Calculated properties

Calculations on Cs2Al2Sb2S in C2/m with DFT (LDA) yield a heat of formation of -0.73 eV atom⁻¹. With DFT-r2SCAN, we obtain for FePtMnNi5 in P4/mmm a heat of formation of -0.19 eV atom⁻¹. Calculations on Ti3Ta3Si4 in Amm2 with DFT-HSE06 (remark: doubtful: it includes the strain energy of another functional's geometry) yield a heat of formation of -0.83 eV atom⁻¹. With DFT (LDA), we obtain for Mn2Al2Ge in P-3m1 (remark: doubtful: it includes the strain energy of another functional's geometry) a heat of formation of -0.07 eV atom⁻¹. With WC, we obtain for Pt2Ni2GeSi in P4mm a heat of formation of -0.51 eV atom⁻¹. Calculations on LaAlO3 in Imma with DFT-r2SCAN yield a heat of formation of -3.62 eV atom⁻¹. In the lab, LaAlO3 (perovskite, R-3c) shows a formation enthalpy of -1801.6 kJ/mol (298 K). Calculations on Hf2Rh in P-3m1 with SevenNet-l3i5 (machine-learned potential) yield a heat of formation of -0.47 eV atom⁻¹. Experiment gives Hf2Rh (Fd-3m) a formation enthalpy of -201 kJ/mol (give or take 0.016). With r²SCAN+SOC, we obtain for Cd4BiTeSBr in I-4m2 a heat of formation of -0.39 eV atom⁻¹. Calculations on Na2Cu2SeTe in P-6m2 with DFT-r2SCAN yield a heat of formation of -0.65 eV atom⁻¹. Calculations on Hf2SiN in P63/mmc with TM yield a heat of formation of -1.25 eV atom⁻¹. With DFT-HSE06, we obtain for Ti2CuPdGa2 in P-6m2 (remark: doubtful: it includes the strain energy of another functional's geometry) a heat of formation of -0.52 eV atom⁻¹. Calculations on LiTa2NbO8 in Cm with DFT-r2SCAN yield a heat of formation of -2.90 eV atom⁻¹.